Calculated properties

[HSE06] ordered Sn0.5Si0.5O2 (P21), sheared by +0.75% between the [001] and [010] axes: calculated smallest direct gap = 5.001 eV
[GLLB-SC] ordered CdSe0.5Te0.5 (R3m), (0001) in-plane biaxial strain of +3%: calculated smallest direct gap = 0.935 eV
[PBEsol] Ge3SiO8 (Cmmm), +3% biaxial strain in the (001) plane: calculated smallest direct gap = 1.964 eV
[r2SCAN+D3(BJ)] ordered GaTe0.25Se0.75 (P-3m1), P-3m1 ordered phase, 0% dissimilar pairs: calculated smallest direct gap = 1.094 eV
[HSE06] ordered BaZr0.5Ti0.5O3 (Pmm2): calculated smallest direct gap = 4.282 eV
[GW (G0W0@PBE)] vacancy-ordered double perovskite Rb2SnCl6 (Fm-3m): calculated smallest direct gap = 5.027 eV [experiment: optical gap 4.42 eV (powder, diffuse reflectance)]
[PBE] ZrO2 (P42/nmc), under an applied pressure of 5 GPa: calculated smallest direct gap = 4.175 eV [experiment: ZrO2 (tetragonal, P42/nmc): smallest direct gap 5.87 eV (film, nanostructure, 5 nm layers in Al2O3 nanolaminate, Al2O3 absorption subtracted, optical transmission and reflection)]
[PBEsol] SnSi3O8 (Pmmm), +1% biaxial strain in the (001) plane: calculated smallest direct gap = 2.777 eV